Calculated properties

crystal; symmetry; case; theory; remark; result; observed
CO2; No. 62; at 0.5 GPa; rev-vdW-DF2; -; volume 13.7 Å³/atom; CO2 (Pa-3) at ambient pressure: volume = 14.82 Å³/atom (150 K, diffraction)
Ca4CdPb2; No. 166; -; GGA-PBEsol; without LO-TO splitting; highest zone-center phonon 172 cm-1; -
α-As2Te3; C2/m; +3% uniaxial strain along [001]; rev-vdW-DF2; doubtful: the gap is so narrow that the bands may be inverted; electron effective mass 0.17 m_e; unstrained As2Te3 (C2/m): electron mass = 0.36 m_e (300 K)
Ni2Se; Cmcm; -; PBEsol+DMFT; -; "largest lasting moment of a d shell in the paramagnet 0.167 μB; largest instantaneous moment of a d shell 1.038 μB; mass enhancement of the quasiparticles 1.574"; -